Simulation summary

Formula  Space group  Functional  B$_0$ [GPa]  experiment
Cl$_2$F$_2$InK  P4/mmm  PBEsol  42  -
Mn$_2$PdSc$_3$  P4/mmm  PBEsol  87  -
LiCaTeI  R3m  PET-OMat-S+D3(BJ) (machine-learned potential)  17  -
ScLaSi2  Amm2  PBEsol  82  -
Zr4RhCu  Cmmm  MACE-MPA-0 (machine-learned potential)  138  -
Ag10SiGe  Imm2  PBEsol  117  -
BiS$_4$Sb$_3$Sc$_4$  I4mm  PBEsol  64  -
FeGa$_3$IrTi$_3$  P$\bar{6}$  SevenNet-l3i5 (machine-learned potential)  121  -
L12 Pd$_3$V  -  SevenNet-l3i5 (machine-learned potential)  178  Pd3V (I4/mmm): bulk modulus 180.3 GPa (ultrasonic sound velocities at 10 MHz)
BN$_3$Sn$_4$  Pm$\bar{3}$m  PBEsol  150  -
AuBiSn  F$\bar{4}$3m  HSE06  70  -
CaIn$_6$MgSc$_4$  C2/m  PET-OMAD-S (machine-learned potential)  57  -
ZrPdAgSn  F-43m  HSE06  133  -
MgZn$_2$Zr  Amm2  PBEsol  84  -
MoNbSi$_6$W  Fmm2  PET-MAD-S 1.6 (machine-learned potential)  180  -
BaPdSiSr  R3m  PBEsol  20  -
Cl$_6$FH$_2$La$_3$  Cm  HSE06+D3(BJ)  34  -
IrPbRhTi  I$\bar{4}$m2  HSE06  212  -
HfO$_8$Zr$_3$  P2/m  PET-OMat-S (machine-learned potential)  199  -
CrMn$_2$Ta$_2$Ti  C2/m  PBEsol  227  -
BaAuSi2Ge  I4mm  PBEsol  79  -
Hf$_2$N$_4$Ti$_3$  P$\bar{3}$m1  SevenNet-0 (machine-learned potential)  190  -
AgO$_4$Se  P$\bar{1}$  MACE-MPA-0 (machine-learned potential)  18  -
Cs2NiF5  P4/mmm  HISS  25  -